Computed values

Within GGA-PBE, a neutral carbon vacancy defect (site 1 of 8) in trigonal C8NbSi4Ta3 (No. 156) (48 atoms per supercell) is found to have an average nearest-neighbor outward relaxation at the defect site of -0.161 Å and a greatest distance moved by any host atom of 0.217 Å.

O substituting for N in WN (P3m1) (under +1.2% of biaxial strain in the (0001) plane, 1 in 18) was studied in LAK (remark: doubtful: it includes the strain energy of another functional's geometry), where its energy of substitution equals -0.9 eV.

Within GGA-PBEsol, Mg2CdZnTeSO2 (Pm) is found to have a volume of 19 Å3/atom.

monoclinic Al4N6ScY (No. 6) was studied in GGA-PBEsol, where its effective mass of electrons equals 0.33 m₀.

Within GGA-PBE, a neutral K vacancy in KBBF (KBe2BO3F2) (R32) (36-atom cell, from the pure elements) is found to have an E_form of 6.2 eV.

Within PET-OMat-S (machine-learned potential), the trigonal B3N2P(11-20) surface (No. 156) (film 8.3 angstroms in thickness) is found to have an E_surf of 0.4 J m⁻².

As measured, bulk AlP (zincblende, F-43m) has a smallest direct gap of 3.63 eV (4 K, optical). The (110) surface of zinc-blende AlP (F-43m) (7.7 Å film) was studied in HSE06@PBE, where its calculated lowest direct bandgap equals 2.555 eV.

A substitutional silicon impurity at the gallium site in tetragonal GaTh2 (No. 140) (1 out of 8) was studied in r²SCAN, where its average DOS within approximately ±0.4 eV of the Fermi level equals 0.965 states/eV per atom.

O substituting for C in Hf4C3N (Pm-3m) (1 in 12) was studied in GGA-PBEsol (remark: doubtful: it includes the strain energy of another functional's geometry), where its energy of substitution equals -3.7 eV.

A substitutional manganese impurity at the indium site (site 1 of 2) in trigonal Ga2In2Se3Te (No. 156) (1 out of 8) was studied in PBE+D3(BJ), where its a equals 3.977 Å, its lattice constant c equals 16.37 Å, its mean dopant–neighbour distance over the 4 closest atoms equals 2.474 Å and its relative variation of the volume per atom equals -1.431 %.

Within GGA-PBEsol, a (111)-oriented film of Cu (around 10 Å in thickness) is found to have an average DOS within approximately ±0.2 eV of the Fermi level of 0.316 states/eV per atom.

The (100) surface of NbW (Cmmm) (8.0 Å film) was studied in GGA-PBEsol, where its average DOS within approximately ±0.2 eV of the Fermi level equals 0.998 states/eV per atom.

The (111) face of strontiofluorite (F2Sr) (film 9.9 angstroms in thickness) was studied in HSE06@PBE, where its conduction band minimum below the vacuum level equals 1.1 eV.

In the lab, GaP (F-43m) shows a band gap of 2.26 eV (300 K). Within TASK, zinc-blende GaP (F-43m) is found to have a calculated band gap of 2.5 eV.

Within GGA-PBE, the (11-20) surface of GaAlAsSb (P3m1) (8.4 Å film) is found to have a calculated band gap of 1.2 eV.

A neutral lithium antisite on the selenium site in tetragonal Li3PS2Se2 (No. 113) (32 atoms per supercell) was studied in GGA-PBE, where its greatest distance moved by any host atom equals 0.590 Å.